With TM, we obtain for BiSb5Se9 (Cm) (remark: doubtful: it includes the strain energy of another functional's geometry) a formation energy of -0.29 eV per atom. Calculations on Eu2Zn3In (Cm) with HSE06 yield a formation energy of -0.33 eV per atom. Calculations on TiMoSi (Pnma) with HSE06 (remark: doubtful: it includes the strain energy of another functional's geometry) yield a formation energy of -0.70 eV per atom. With PBEsol, we obtain for Nb5Ru3 (Cmmm) a formation energy of -0.23 eV per atom. With r2SCAN, we obtain for Hf2TiRh3 (P4/mmm) a formation energy of -0.84 eV per atom. With LDA, we obtain for K4Ba4Hg4BiSb3 (P-43m) (remark: doubtful: it includes the strain energy of another functional's geometry) a formation energy of -0.65 eV per atom. With PET-OMat-S (machine-learned potential), we obtain for CuInAl (Ima2) a formation energy of 0.00 eV per atom. Calculations on Co6PdNi (P3m1) with BEEF-vdW (remark: doubtful: it includes the strain energy of another functional's geometry) yield a formation energy of 0.07 eV per atom. With HSE06+D3(BJ), we obtain for a sheet of NiTeS (P3m1) (1-layer slab) (remark: doubtful: it includes the strain energy of another functional's geometry) a formation energy of -0.09 eV per atom. With SevenNet-0 (machine-learned potential), we obtain for In2GaAlO6 (R-3) a formation energy of -1.93 eV per atom. With AM05, we obtain for MnCo2Ge (P4/mmm) (remark: doubtful: it includes the strain energy of another functional's geometry) a formation energy of -0.22 eV per atom. As measured, MnCo2Ge (Fm-3m) has a formation enthalpy of -126.4 kJ/mol (powder, 298 K, high-temperature direct synthesis calorimetry). With mBEEF, we obtain for L10 PdCd (remark: doubtful: it includes the strain energy of another functional's geometry) a formation energy of -0.42 eV per atom.